Calculated properties

According to r2SCAN, a (0 0 1)-oriented orthorhombic GdNi2Sn surface (space group Pmma) has a surface energy of 0.59 J/m2.
According to r2SCAN+rVV10, monoclinic In7SbSe20 (space group Cm) has a volumetric mass density of 5.29 g/cm³, a formation energy with respect to competing phases of 78 meV atom⁻¹ and a cohesive energy of 3.06 eV atom⁻¹.
At the r2SCAN+rVV10 with independent particles and G0W0's gap, where absorption reaches 1 per μm level, alacranite (As8S9) (space group P2/c) (gap: G0W0, wavelength: 589, thickness: 500) shows a threshold energy hν for an absorption coefficient of 1 per micron of 3.06 eV.
According to r2SCAN+rVV10, Fe2Ga2Se5 (space group P-3m1) has an E_form of -0.48 eV atom⁻¹.
At the r2SCAN level, a (0 1 0)-oriented orthorhombic YTeF surface (space group Cmcm) shows an ionization potential of 4.46 eV.
According to HSE06, tetragonal SnGeO4 (space group P-421m) has a calculated min. direct gap of 3.09 eV, a calculated band gap with SOC of 3.09 eV, a volumetric mass density of 6.67 g/cm³ and a formation energy with respect to competing phases of 41 meV atom⁻¹.
At the r2SCAN+rVV10 level, orthorhombic In(SH)S (space group Pmn21) shows a volumetric mass density of 3.52 g/cm³, a formation energy with respect to competing phases of 58 meV atom⁻¹ and a cohesive energy of 3.27 eV atom⁻¹.
According to r2SCAN, triclinic Y6Bi17MoO36 (space group P1) has a calculated E_gap of 0.68 eV.
According to r2SCAN+rVV10, a (0 0 1)-oriented tetragonal TlNdTe4 surface (space group P4/nbm) has a surface energy of 0.28 J/m2.
At the HSE06 level, chalcopyrite MgSnAs2 (space group I-42d) shows a V/N of 27.7 A^3/atom.
At the r2SCAN level, orthorhombic LaBr2F (space group Pnma) shows a V/N of 29.2 A^3/atom.
According to HSE06, Zn2SiO4-III (space group Pnma) has a V/N of 12.6 A^3/atom. Measurements on Zn2SiO4 (R-3) find a volume of 12.52 Å³/atom (diffraction).
According to the study of a defect (r2SCAN, against HSE06's band edges), Ag_i in monoclinic SnNbO4 (space group Cm) has a defect formation energy at mid-gap under the most favorable growth conditions of 1.44 eV and a formation energy of the interstitial with the Fermi level at midgap, referenced to the pure element of 1.44 eV.
At the HSE06+D3 level, CdZnTe2 (space group I-42d) shows a net spin moment of 0.00 Bohr magnetons per atom.
According to r2SCAN, a (1 1 4)-oriented orthorhombic Pd4SiSb surface (space group Pnma) (slab: large) has a DFT-r2SCAN adsorption energy of atomic hydrogen of -0.43 eV, a DFT-r2SCAN adsorption energy of atomic sulfur of -1.205 eV and a r2SCAN adsorption energy of H relative to that of S of 0.78 eV.
According to r2SCAN, tetragonal Ta5Nb3 (space group P4/mmm) has a volumetric mass density of 13.63 g/cm³, a formation energy with respect to competing phases of 9 meV atom⁻¹, a cohesive energy of 7.34 eV atom⁻¹ and a DOS at the Fermi level of 1.31 per eV per atom.
At the PBEsol, harmonic level, tetragonal SrGdBi (space group I4/mmm) shows a lowest non-acoustic phonon frequency at Γ using the PBEsol functional (negative values denote imaginary modes) of 52 cm-1, a PBEsol wavenumber of the highest mode at q = 0 with no LO-TO correction of 117 cm-1, a PBEsol-calculated frequency of the lowest-lying cell-doubling phonon (negative for an unstable mode) of 24 cm-1, a GGA-PBEsol frequency of the leading phonon instability (negative, 0 if absent) of 0 cm-1, an ω_max (PBEsol phonons) of 120 cm-1 and a PBEsol mean phonon frequency ⟨ω⟩ of 81 cm-1.
According to r2SCAN, tetragonal SrAg4In8 (space group I4/mmm) has a V/N of 23.0 A^3/atom.
At the r2SCAN level, tetragonal Ca4ZnO5 (space group I4) shows an energy separation to the next conduction band at the CBM of 2.26 eV, a smallest separation ΔE_min to the next band for near-edge hole states of 0.00 eV, a lowest hole effective mass in any crystal direction of 1.17 m_e, a mh* along the heaviest direction of 8.56 m_e, a splitting between the spin-up and spin-down valence band maxima of 0.00 eV and a splitting between the top two valence bands at the VBM of 0.24 eV.
At the HSE06 level, tetragonal Li3CuO3 (space group P42/mnm) shows a calculated E_gap of 2.94 eV. Experiment gives Li3CuO3 (phase not stated) a band gap of 0.88 eV (298 K, n-type).
According to r2SCAN, monoclinic Ca3La2Ag3VF18 (space group Pm) (remark: the magnetic order is undecided) has a largest site-resolved magnetic moment of 1.54 μ_B, a net magnetization of 0.06 T and an E(lowest non-FM order) − E(FM) of 0.0 meV per magnetic atom.
According to r2SCAN, Nb12GaAl3 (space group Pmmm) has a surface energy of the most stable facet and termination of 2.01 J/m2 and an electron work function for the energetically most favorable surface orientation and termination of 4.25 eV.
At the r2SCAN level, ScAl3N4 (space group Cm) shows a G of 90 GPa and a modulus of elasticity of 233 GPa.
According to r2SCAN, tetragonal Er2CuGa (space group P4/mmm) has an E_form of -0.48 eV atom⁻¹.
According to HSE06, orthorhombic Pb3O2I2 (space group Pnma) has a calculated E_gap of 3.00 eV.
At the r2SCAN level, a (1 0 -1)-oriented monoclinic Cu10Cd3Zn2Sn5S20 surface (space group C2) shows a surface energy of 0.64 J/m2.
According to r2SCAN, hexagonal Sc3Mg3Pt2 (space group P-62m) has a V/N of 20.4 A^3/atom.
According to r2SCAN, tetragonal TiTa2 (space group I4/mmm) has a largest site-resolved magnetic moment of 0.81 μ_B, a net magnetization of 0.00 T, an unsigned degree of spin polarisation at EF of 0.00 % and an E(lowest non-FM order) − E(FM) of -24 meV per magnetic atom.
According to r2SCAN, a (1 0 2)-oriented tetragonal MgSnSb2 surface (space group I-42d) has a surface energy of 0.53 J/m2.
At the RPBE level, a (1 1 1)-oriented rock salt InSe surface shows a surface energy of 0.01 J/m2.
At the the study of doping limits (r2SCAN+rVV10, against HSE06's band edges) level, Zn2P2Se6 (space group C2/m) shows an n-type pinning energy below the CBM of 1.14 eV and a lowest Fermi level attainable by p-type doping, referenced to the VBM of 0.00 eV.
According to HSE06, litharge-type SnO has an E_form of -1.21 eV atom⁻¹. As measured, SnO (P4/nmm) has a formation enthalpy of -286 kJ/mol (tetragonal).